Simulation summary

Formula & Space group & Case & Theory & V/N [A^3/atom] & experimental value \\
\hline
GdAlGa & P6/mmm & 1 + 1 superlattice & PET-OMat-S (machine-learned potential) & 21.4 & - \\
TaW3 & Fm-3m & - & r²SCAN & 16.3 & - \\
BaMg$_2$Pt & Cmcm & - & PBEsol & 25.7 & - \\
MgHgCd2Se4 & P2221 & 2 + 2 superlattice & PET-OMat-S+D3(BJ) (machine-learned potential) & 28.2 & - \\
ordered GeAs$_{0.5}$P$_{0.5}$ & Amm2 & superlattice with a 3 + 3 repeat & PBEsol & 18.8 & - \\
NiPdB & P4/nbm & 2 + 2 superlattice & MACE-MPA-0 (machine-learned potential) & 10.5 & - \\
TaFeNi2 & P4/mmm & - & LDA & 11.5 & - \\
AlGaS2Te & Pmm2 & 2 + 2 superlattice & HSE06 & 25.9 & - \\
ordered MnAl$_{0.5}$Ga$_{0.5}$ & P4/mmm & - & PET-OMat-S (machine-learned potential) & 13.3 & - \\
cubic CaZrO$_3$ & Pm$\bar{3}$m & - & PBEsol & 13.8 & volume = 12.99 Å³/atom (diffraction) \\
Ag$_2$In & Cmcm & - & r²SCAN & 18.9 & - \\
post-perovskite CaIrO$_3$ & - & - & HSEsol & 11.0 & volume = 11.34 Å³/atom (diffraction) \\
NbP$_2$ & C2/m & - & r²SCAN & 16.0 & - \\
HfPtCo$_2$Ni$_2$ & Imm2 & superlattice with a 3 + 3 repeat & PBEsol & 12.4 & - \\
WBC & P2/c & superlattice with a 2 + 2 repeat & r²SCAN+SOC & 9.0 & - \\
MgAg$_2$SnTe$_4$ & P$\bar{4}$2m & - & PET-MAD-S 1.6 (machine-learned potential) & 33.6 & - \\
ZnGa$_2$Se$_4$ & P$\bar{4}$2m & - & r²SCAN & 24.0 & - \\
Fe$_3$Pt$_4$Ni & I4/mmm & - & PBEsol & 13.3 & - \\
Cr$_4$Mn$_6$AlIn & P4/mmm & superlattice with a 1 + 1 repeat & r²SCAN & 11.8 & - \\
TiBrClI$_2$ & Cmmm & superlattice with a 1 + 1 repeat & r²SCAN+D3(BJ) & 31.2 & - \\
TaNbB4 & P6/mmm & 2 + 2 superlattice & PET-OMAD-S (machine-learned potential) & 9.1 & - \\
Ta$_6$RhSb & Pm$\bar{3}$ & superlattice with a 1 + 1 repeat & PBEsol & 17.4 & - \\
LaRhPdSbAs & P4/nmm & - & PBEsol & 20.1 & - \\
La2CoPdGe4Si2 & P4mm & 2 + 2 superlattice & r²SCAN & 18.8 & - \\
TaAg & Cmme & - & r²SCAN & 17.6 & - \\
CdNiSn$_2$N$_4$ & P222$_1$ & superlattice with a 2 + 2 repeat & SevenNet-l3i5 (machine-learned potential) & 14.7 & - \\
PdCuTe$_2$Se$_2$ & P2/m & superlattice with a 3 + 3 repeat & PBEsol & 21.0 & - \\
Ti$_6$HfAl & P$\bar{6}$m2 & superlattice with a 1 + 1 repeat & PBEsol & 17.1 & - \\
Pd$_3$Se & Cmcm & - & HISS & 16.5 & - \\
TaAsP & Cm & - & HSE06 & 16.8 & - \\
SrCoPdGa & Pmm2 & superlattice with a 1 + 1 repeat & MACE-MPA-0 (machine-learned potential) & 21.6 & - \\
Ta$_2$Co$_3$Ru & R$\bar{3}$m & - & PBEsol & 12.9 & - \\